Computed values

| formula | symmetry | case | functional | remark | result | experiment |
|---|---|---|---|---|---|---|
| YHOSe | No. 11 | - | HSE | - | calculated bandgap energy 3.1 eV | - |
| InAl₂N₃ | No. 119 | P = 10 GPa | r²SCAN | without LO-TO splitting | highest Γ-point phonon frequency 780 cm⁻¹ | - |
| HfSe | No. 194 | - | GGA-PBEsol | - | ab-plane ρ × λ 23.84 10⁻¹⁶ Ω m²; c-axis resistivity–mean free path product 27.39 10⁻¹⁶ Ω m²; relative energy E_rel (reference: P-6m2 structure) 91.49 meV/atom | - |
| Ti₂Au | No. 139 | - | DFT-LDA | - | elastic modulus C13 155.5 GPa; elastic modulus C33 187.2 GPa; elastic modulus C44 99.43 GPa; ν (Hill average) 0.352; polycrystalline longitudinal sound velocity 4.835 km/s; polycrystalline transverse sound velocity 2.308 km/s | - |
| LuCoZn | No. 74 | cell parameters taken from ScCoZn | r²SCAN | - | lowest Γ-point phonon frequency excluding acoustic modes (imaginary reported as negative) 85.94 cm⁻¹ | - |
| KNa₂TlBrCl₃ | No. 6 | - | r²SCAN | without LO-TO splitting | highest Γ-point phonon frequency 175 cm⁻¹ | - |
| GaAl2P3 | P3m1 | +1% uniaxial strain along [0001] | rSCAN | - | volume per atom 21 Å³ per atom | - |
| K2FeGeTe4 | I-42m | +1% uniaxial strain along [001], other dimensions held | WC | - | calculated bandgap energy 0.2 eV | - |
| Ga₂O₃ | No. 60 | - | HSE | - | volume per atom 9 Å³ per atom | Ga2O3 (C2/m): volume = 10.44 Å³/atom (273 K, diffraction) |
| RhNiSb | P4/nmm | - | GGA-PBEsol | - | bulk modulus 186 GPa | - |
| Li₂AlGaS₃Se | No. 1 | - | r2SCAN+D3(BJ)-ATM | - | volume per atom 20 Å³ per atom | - |
| AlSe | No. 58 | - | GW (G0W0@r2SCAN) | - | calculated lowest direct band-gap energy E_dir 2.655 eV | - |